Calculated properties

Ba3ZrHf2O9 (P4/mmm) (+0.5% biaxial strain in the (001) plane) was studied in PBE, where its effective mass of electrons equals 0.50 m₀. rhombohedral ordered Sc₀.₅Al₀.₅N (R3̄m) was studied in LDA, where its energy relative to the P4/mmm ordering equals -106.6 meV per atom. monoclinic ordered Li₂HgSi₀.₅Ge₀.₅O₄ (Pm) was studied in PBE, where its effective mass of electrons equals 0.35 m₀. Within PET-MAD-S 1.6 (machine-learned potential), monoclinic Ga₂B₂N₃P (Cm) (remark: without LO-TO splitting) is found to have a highest optical phonon frequency at Γ of 983 cm⁻¹. Within PBE, Sb2Fe2P3Cl3 (Pmm2) is found to have a DOS within ~0.2 eV of EF of 0.591 states/eV per atom, a spin polarization near the Fermi level of -31.87 % and a maximum local spin moment of 2.775 Bohr magnetons. Within PBEsol, monoclinic Sr₂ScBiO₆ (C2/c) (remark: without LO-TO splitting) is found to have a highest optical phonon frequency at Γ of 694 cm⁻¹. Within PBE, orthorhombic ordered VTa₀.₅Nb₀.₅O₄ (Immm) (magnetic ordering: ferromagnetic) is found to have an enthalpy of formation of -2.55 eV atom⁻¹. Within PBEsol, monoclinic ordered Zn₀.₂₅Cd₀.₇₅S (Cm) is found to have a unit-cell parameter a of 14.91 Å, a length of lattice vector b of 4.020 Å, a unit-cell edge length c of 6.990 Å, a ρ_calc of 4.755 g/cm3, a mean nearest-neighbour distance of 2.420 Å and a conventional-cell β of 117.8 degrees. Within LDA, CsCl-type CaPd (Pm3̄m) (remark: doubtful) is found to have an average vF of 6.306 10⁵ m/s. Within LDA, NiAs-type CrSb (at 7.5 GPa) is found to have a calculated energy gap of 0.00 eV. Experimentally, CrSb (P63/mmc) at ambient pressure has a band gap of 0 eV (a metal, no gap). Within PBE, cubic CaLi₂ (Fd3̄m) (at 1.5 GPa) is found to have a DOS within ~0.2 eV of EF of 0.806 states/eV per atom. ScAlSb2 (P3m1) was studied in PBEsol, where its V/N equals 32.2 Å³ per atom. A 2D sheet of ordered Hf₀.₅Zr₀.₅S₂ was studied in GLLB-SC (remark: doubtful), where its effective mass of electrons equals 0.46 m₀. trigonal In₂GaNAs₂ (P3m1) was studied in PBE, where its V/N equals 22.8 Å³ per atom. Within LAK, cubic HfO₂ (remark: doubtful: it includes the strain energy of another functional's geometry) is found to have an energy relative to the Pca21 phase of 73.33 meV per atom. cubic LiMgAuSn (F4̄3m) (in the unit cell of LiMgPdSn) was studied in PBEsol, where its K0 equals 103 GPa. tetragonal ordered Sr₀.₅Ca₀.₅CuO₂ (I4/mmm) (under biaxial strain of +1% in the (001) plane, other dimensions fixed) was studied in PW91, where its DOS within ~0.2 eV of EF equals 0.197 states/eV per atom, its elastic strain energy equals 2.789 meV per atom and its mean in-plane stress (negative in compression) equals 3.703 GPa. Within LDA, trigonal Sn₃S₄Se₂ (P3̄m1) (biaxially strained by +1.5% in the (0001) plane) is found to have an effective mass of electrons of 0.32 m₀. trigonal Pb₅HgS₃Te₃ (P3m1) was studied in PET-MAD-S 1.6 (machine-learned potential), where its lowest optical phonon frequency at Γ (imaginary shown as negative) equals -29.85 cm⁻¹. Within SevenNet-0 (machine-learned potential), triclinic SrGe₂O₅ (P1̄) is found to have a V/N of 12.5 Å³ per atom. MgCd2O3 (P-3m1) (+1% biaxial strain in the (0001) plane) was studied in HSE06@PBE, where its calculated min. direct gap equals 1.853 eV. A 2D sheet of MoSe₂ (in-plane strain: +1.5%, biaxial) was studied in PET-MAD-S 1.6 (machine-learned potential), where its elastic strain energy equals 5.049 meV per atom and its mean in-plane stress (σxx + σyy)/2 (negative in compression) equals 1.625 N/m. rhombohedral ordered VGe₀.₅Sn₀.₅ (R3m) was studied in SevenNet-0 (machine-learned potential) (remark: without LO-TO splitting), where its highest optical phonon frequency at Γ equals 244 cm⁻¹. tetragonal ordered Si₀.₅Ge₀.₅O₂ (I4̄m2) was studied in PBE, where its enthalpy of formation equals -2.04 eV atom⁻¹. trigonal MgGeN₂ (P3m1) was studied in PET-OMat-S (machine-learned potential), where its lowest optical phonon frequency at Γ (imaginary shown as negative) equals 143.7 cm⁻¹. Al2SeS (P-3m1) was studied in PBE+D3(BJ), where its ρ_calc equals 2.984 g/cm3, its mean nearest-neighbour distance equals 2.382 Å, its unit-cell parameter a equals 3.637 Å, its unit-cell edge length c equals 16.03 Å and its average distance from the Al site to its 4 nearest neighbors equals 2.429 Å. orthorhombic ordered In₀.₅Ga₀.₅As (Aem2) was studied in revPBE, where its V/N equals 27.8 Å³ per atom. Within PW91, trigonal ordered Hg₀.₃₇₅Zn₀.₆₂₅S (P3m1) is found to have a hole conductivity effective mass (directional harmonic mean) of 0.318 m₀. Within PBEsol, orthorhombic TaWAl₄ (Cmmm) is found to have a ρ_calc of 8.374 g/cm3, a mean nearest-neighbour distance of 2.724 Å, a unit-cell parameter a of 4.499 Å, a length of lattice vector b of 9.282 Å, a unit-cell edge length c of 4.489 Å and an average distance from the Al site to its 10 nearest neighbors of 2.801 Å. Within PBE, orthorhombic ordered HfGe₀.₅Si₀.₅O₄ (Pmmm) is found to have a V/N of 10.9 Å³ per atom. tetragonal ordered HgSe₀.₅Te₀.₅ (P4̄m2) was studied in MACE-MPA-0 (machine-learned potential), where its lowest optical phonon frequency at Γ (imaginary shown as negative) equals 20.56 cm⁻¹. Within PET-MAD-S 1.6 (machine-learned potential), tetragonal GeCuPF (P4/mmm) (remark: without LO-TO splitting) is found to have a highest optical phonon frequency at Γ of 437 cm⁻¹.